Calculated properties

crystal, space group, method, remark, result, measured
cubic Laves phase LuAl₂, "Fd-3m, No. 227", AM05, -, unit-cell parameter a 7.681 Å, a = 7.742 Å (powder XRD)
Nb₄AlC₃ MAX phase, -, DFT (LDA), -, unit-cell parameter a 3.106 Å; c-axis length 23.965 Å, "a = 3.123, c = 24.109 Å (413 MAX phase)"
rock-salt PbTe, Fm-3m, OFR2, -, unit-cell parameter a 6.457 Å, "a = 6.452 Å (cubic, 298 K)"
ZnSc₂S₄, "Fd-3m, No. 227", optB88-vdW, -, unit-cell parameter a 10.512 Å, a = 10.483 Å (spinel)
rutile-type iridium(IV) oxide, -, MS2, -, unit-cell parameter a 4.483 Å; c-axis length 3.159 Å, "a = 4.49, c = 3.14 Å (rutile)"
C1b MnNiSb, -, HSEsol, -, unit-cell parameter a 5.864 Å, a = 5.915 Å (MgAgAs type)
Heusler Ni2NbGa, Fm-3m, BLYP, -, unit-cell parameter a 6.078 Å, a = 5.958 Å (Cu2MnAl type)
Pt₂B, "P6₃/mmc, No. 194", LAK, -, unit-cell parameter a 2.977 Å; c-axis length 10.426 Å, -
CrB-type HfPt, -, r2SCAN+D3, -, unit-cell parameter a 3.358 Å; b 10.280 Å; c-axis length 4.268 Å, -
BaSn₅, "P6/mmm, No. 191", DFT-PBE, -, unit-cell parameter a 5.439 Å; c-axis length 7.212 Å, "a = 5.37, c = 7.097 Å (hexagonal, single crystal, 300 K, single-crystal X-ray diffraction)"
SrCd₂Sb₂, "P-3m1, No. 164", RPBE, -, unit-cell parameter a 4.856 Å; c-axis length 8.027 Å, "a = 4.709, c = 7.822 Å (diffraction)"
orthorhombic silicon(IV) selenide, -, revTPSS, it relaxed far from the starting structure, unit-cell parameter a 7.274 Å; b 12.823 Å; c-axis length 5.889 Å, "a = 6.003 Å (quoted from Pearson's Handbook, on the paper's own axes)"
marcasite-type ruthenium diphosphide, "Pnnm, No. 58", revPBE+D3, -, unit-cell parameter a 5.080 Å; b 5.840 Å; c-axis length 2.834 Å, "a = 5.117, b = 5.891, c = 2.871 Å (diffraction, on the paper's own axes)"
demicheleite-(Cl) (bismuth thiochloride), -, hybrid DFT (HSE06), -, unit-cell parameter a 7.815 Å; b 3.991 Å; c-axis length 10.888 Å, "a = 7.7, b = 4, c = 9.87 Å (diffraction, on the paper's own axes)"
zirconium tin carbide MAX phase, -, r2SCAN0, -, unit-cell parameter a 3.351 Å; c-axis length 14.653 Å, "a = 3.358, c = 14.57 Å (211 MAX phase)"
pyrite-type NiSe2, Pa-3, r2SCAN+rVV10, -, unit-cell parameter a 5.992 Å, a = 5.973 Å (C2)
orthorhombic YF3, Pnma, vdW-DF2, -, unit-cell parameter a 6.412 Å; b 7.013 Å; c-axis length 4.579 Å, "a = 6.353, b = 6.85, c = 4.393 Å (diffraction, on the paper's own axes)"
Ba2YGaTe5, Cmc21, rev-vdW-DF2, -, unit-cell parameter a 4.481 Å; b 20.131 Å; c-axis length 14.024 Å, "a = 4.441, b = 20.035, c = 14.053 Å (153 K, diffraction, on the paper's own axes)"
hexagonal Pd₂Ge, "P-62m, No. 189", OFR2, -, unit-cell parameter a 6.650 Å; c-axis length 3.480 Å, "a = 6.673, c = 3.386 Å (Fe2P type)"
CsYZnSe₃, "Cmcm, No. 63", revPBE+D3, -, unit-cell parameter a 4.093 Å; b 15.875 Å; c-axis length 10.815 Å, "a = 4.141, b = 15.815, c = 10.928 Å (153 K, diffraction, on the paper's own axes)"
Lu₅Si₃, "P6₃/mcm, No. 193", HSEsol, -, unit-cell parameter a 8.166 Å; c-axis length 6.105 Å, a = 8.241 Å (Mn5Si3 type)
rock salt europium monoselenide, -, rVV10, -, unit-cell parameter a 6.113 Å, a = 6.195 Å
AlB2-type scandium diboride, -, LAK, -, unit-cell parameter a 3.151 Å; c-axis length 3.540 Å, "a = 3.146, c = 3.517 Å (AlB2 type)"
brownmillerite-type Sr₂Co₂O₅, "Ima2, No. 46", RPBE, -, unit-cell parameter a 16.536 Å; b 5.535 Å; c-axis length 5.449 Å, "a = 15.778, b = 5.574, c = 5.47 Å (diffraction, on the paper's own axes)"